Computed values

Crystal; Symmetry; Case; Theory; Remark; Result; experiment
H-form tetraphosphorus decaoxide; -; -; PBEsol; it relaxed far from the starting structure; calculated band gap 5.72 eV; P4O10 (amorphous): optical gap 8.6 eV (UV absorption edge)
ZrIr; Pm-3m; -; RPBE; -; volume 18.4 Å³/atom; volume 18.26 Å³/atom (diffraction)
Cs2PdSe8; I41/acd; -; rev-vdW-DF2; -; calculated least direct gap 1.05 eV; -
calcium hexaboride; Pm-3m, cubic; -; rev-vdW-DF2; -; volume 10.1 Å³/atom; volume 10.17 Å³/atom (diffraction)
K3B6O10Cl; R3m; -; HSE06+D3; -; calculated band gap 7.02 eV; -
trinickel boride; Pnma, orthorhombic; -; BLYP; -; "lattice constant a 5.219 Å; lattice constant b 6.767 Å; lattice constant c 4.491 Å"; a = 5.227, b = 6.613, c = 4.39 Å (powder XRD, on the paper's own axes)
RbPb2Cl5; P21/c; -; HSE06; -; volume 29.4 Å³/atom; -
strontium indium arsenide (SrIn2As2); P6_3/mmc, hexagonal; -; PBEsol, Reuss's bound at 300 K, on the crystal relaxed again in that; -; bulk modulus 47 GPa; -
orthorhombic CuGeO3; Pmma; on the r2SCAN+rVV10 structure; r2SCAN+rVV10 with independent particles and HSE06's gap, at long wavelengths; -; "refractive index 1.89; birefringence 0.156"; -
Cr2GaC; P63/mmc; -; LDA; -; "isotropic shear modulus 137 GPa; isotropic Young's modulus 339 GPa; isotropic Poisson's ratio 0.240; elastic constant C11 374 GPa; elastic constant C12 99.4 GPa; elastic constant C13 156 GPa"; -
magnesium sulphide; F-43m, cubic; -; revTPSS; -; lattice constant a 5.681 Å; a = 5.62 Å (zincblende)
paratellurite (tellurium dioxide); -; -; PBE; -; volume 15.8 Å³/atom; volume 14.66 Å³/atom (diffraction)
cesium gadolinium mercury selenide (CsGdHgSe3); Cmcm, orthorhombic; -; vdW-DF-cx; -; "lattice constant a 4.254 Å; lattice constant b 15.776 Å; lattice constant c 11.015 Å"; a = 4.276, b = 15.877, c = 11.114 Å (153 K, diffraction, on the paper's own axes)
TbPO4; I41/amd; -; r2SCAN0; the highest polar mode's; TO phonon at Γ 1097 cm⁻¹; -
EuCdGeS4; Ama2, orthorhombic; -; r2SCAN0; -; calculated least direct gap 3.32 eV; band gap 2.5 eV (orthorhombic)
strontium manganese arsenide (SrMn2As2); P-3m1, trigonal; -; rev-vdW-DF2; -; spin moment of Mn 3.46 μB; ordered moment 3.6 μB (trigonal CaAl2Si2-type, for Mn, neutron diffraction)
chalcopyrite ZGP; I-42d, tetragonal; -; HSEsol; the highest of several in any direction; LO phonon at Γ 419 cm⁻¹; -
SnP2S6; R3, rhombohedral; -; HSEsol; -; "lattice constant a 5.986 Å; lattice constant c 20.150 Å"; a = 5.999, c = 19.424 Å (layered rhombohedral R3, hexagonal setting)
Ba3InS4Cl; I4/mcm, tetragonal; -; B3LYP; -; "lattice constant a 8.572 Å; lattice constant c 14.671 Å"; a = 8.361, c = 14.381 Å (296 K, diffraction)
beta-brass (CuZn); -; -; PBEsol; -; formation energy -0.10 eV/atom; formation enthalpy -23 kJ/mol
beta-iron(II) selenide; P4/nmm, tetragonal; -; LAK; -; "longitudinal speed of sound 3.06 km/s; transverse speed of sound 1.79 km/s; Debye temperature 192 K"; Debye temperature 223 K (in the orthorhombic phase below about 90 K, from the low-temperature heat capacity, on a single crystal)
scheelite-type barium tungstate; -; -; PBE0; -; "lattice constant a 5.654 Å; lattice constant c 12.707 Å"; a = 5.63, c = 12.73 Å (H0_4 type)
tetragonal diplatinum silicide; -; -; OFR2; -; formation energy -0.72 eV/atom; formation enthalpy -213 kJ/mol (298 K)
wurtzite CdS; P63mc; -; PBEsol; -; "elastic constant C33 94.4 GPa; elastic constant C44 15.1 GPa; elastic constant C66 16.7 GPa"; C33 93.8 GPa (hexagonal, single crystal, constant electric field), C44 14.9 GPa, C66 16.3 GPa
holmium orthoferrite; Pnma, orthorhombic; -; BLYP; 4f moments left out; spin moment of Fe 3.01 μB; ordered moment 4.6 μB (for Fe, 43 K)
Nb2CAs MAX phase; P63/mmc; -; PBE0; -; volume 14.1 Å³/atom; -
beta-HfB2O5; -; -; r2SCAN0; -; formation energy -3.12 eV/atom; -
B11 TiAg; -; -; r2SCAN-L; -; formation energy -0.04 eV/atom; formation enthalpy -3.199 kJ/mol (powder, direct synthesis calorimetry)
cotunnite (lead(II) chloride); Pnma, orthorhombic; structure from r2SCAN with the rVV10 vdW correction; r2SCAN0; -; calculated band gap 5.81 eV; band gap 4.86 eV (probably a direct gap, at an unstated temperature, from optical spectra, on microcrystals embedded in NaCl)
monoclinic chlorate of potash; P2_1/m, monoclinic; -; optB86b-vdW; -; formation energy -0.86 eV/atom; formation enthalpy -382 kJ/mol (298 K)
AlI3; P21/c; -; AM05; it relaxed far from the starting structure; formation energy -0.64 eV/atom; formation enthalpy -75.2 kcal/mol (298 K)
tetrahedrite Cu12Sb4S13; -; -; LDA; -; volume 17.6 Å³/atom; volume 19.00 Å³/atom (295 K, diffraction)